Simulation summary

tetragonal SnCdO2 in P4mm
functional: DFT (LDA)
calculated minimum direct energy gap: 1.122 eV

VSnS4, sheet, -0.75% biaxial strain in its plane
functional: DFT-PBE
E_vac − E_F: 6.0 eV

Si4Ge3C in Pm
functional: DFT-PBEsol
formation energy: 0.3 eV/atom

rhombohedral MgGeN2 in R3m, -1.6% biaxial strain in the (0001) plane
functional: DFT-r2SCAN
ΔE vs. the undeformed cell: 7.371 meV/atom
average of the two in-plane principal stresses (tension taken as positive): -6.108 GPa

orthorhombic In2O3 in Pnma
functional: LDA (VWN)
remark: doubtful: the gap is so narrow that the bands may be crossed or inverted
calculated minimum direct energy gap: 0.097 eV
observed: In2O3 (Ia-3): optical gap = 3.75 eV (undoped)

B2 MgY in Pm-3m, started as Pmma
functional: DFT-r2SCAN
atomic volume: 28 Å³ per atom
observed: volume = 27.37 Å³/atom (diffraction)

rhombohedral Ta5Hf3C8 in R-3m
functional: DFT-PBEsol
electronic density of states near the Fermi level (within about 0.4 eV): 0.270 states/eV per atom

InAlO3 in R32
functional: mBJ
electron band mass: 0.35 m0

WMoSSe3 in P3m1, -1.5% biaxial strain in the (0001) plane
functional: PET-OMat-S+D3(BJ) (machine-learned potential)
atomic volume: 19 Å³ per atom

orthorhombic MnCoIr in Imma
functional: DFT-r2SCAN
remark: not the ground state
magnetic moment: 2.1 Bohr magnetons per atom

tetragonal Mg2SnSiN4 in I-4
functional: PBEsol+D3(BJ)
electron band mass: 0.26 m0

Fe2PtNi in Pmmm, -0.8% biaxial strain in the (010) plane
functional: LAK
magnetic moment: 1.7 Bohr magnetons per atom

orthorhombic Ba4Ti3O10 in Cmce
functional: DFT-r2SCAN
longest center-to-vertex distance in the Ba coordination polyhedron: 2.888 angstrom

NiMo in P2/m
functional: SevenNet-l3i5 (machine-learned potential)
formation energy: 0.0 eV/atom

monoclinic ScGaO3 in Cm
functional: MACE-MPA-0 (machine-learned potential)
formation energy: -2.8 eV/atom

trigonal SrCd2As2 in P-3m1
functional: SevenNet-0 (machine-learned potential)
atomic volume: 27 Å³ per atom

cubic TlCl in Fm-3m
functional: DFT-PBE
density: 5.752 g cm⁻³
mean NN distance: 3.259 angstrom
unit-cell parameter a: 6.518 angstrom
mean bond length between the Cl site and its 6 nearest neighbours: 3.259 angstrom
observed: density = 6.37 g/cm³ (NaCl structure); TlCl (Fm-3m): a = 6.3 Å (film)

rock-salt ZnO in Fm-3m
functional: MACE-MPA-0 (machine-learned potential)
polycrystalline shear modulus in the Voigt-Reuss-Hill approximation: 67.05 GPa
Young's modulus (Voigt–Reuss–Hill average): 179.2 GPa
elastic stiffness c11: 241.7 GPa
elastic stiffness c12: 153.1 GPa
elastic stiffness c44: 88.50 GPa
observed: ZnO (hexagonal, P63mc): shear modulus = 45 GPa (293 K, polycrystal average from single-crystal data); ZnO (wurtzite, P63mc): Young's modulus = 124 GPa (Voigt average from measured single-crystal stiffnesses)

rhombohedral Hg2AsI in R3m
functional: RPBE
remark: doubtful: it relaxed to a cell whose proportions differ from the given one's by over 8%
atomic volume: 43 Å³ per atom

rhombohedral Nb2BO in R-3m
functional: MACE-MPA-0 (machine-learned potential)
lowest optical-branch frequency at the BZ center (negative for an imaginary mode): 129.0 cm-1

tetragonal YTaO4 in P-4m2
functional: DFT-PBEsol
remark: doubtful
electron band mass: 0.67 m0

BN in Fmm2, -1% uniaxial strain along [010]
functional: DFT (LDA)
ΔE vs. the undeformed cell: 0.213 meV/atom
uniaxial stress σ (positive in tension): -0.328 GPa
directional harmonic mean hole mass ⟨1/m_h*⟩⁻¹: 0.893 m0

Cu2ZnSiSe4 in I-4
functional: DFT-r2SCAN
atomic volume: 21 Å³ per atom

trigonal Hf2S2TeSe in P3m1
functional: PBE+D3(BJ)
density: 7.230 g cm⁻³
mean NN distance: 2.617 angstrom
unit-cell parameter a: 3.693 angstrom
unit-cell parameter c: 24.40 angstrom
mean bond length between the Hf site and its 6 nearest neighbours: 2.657 angstrom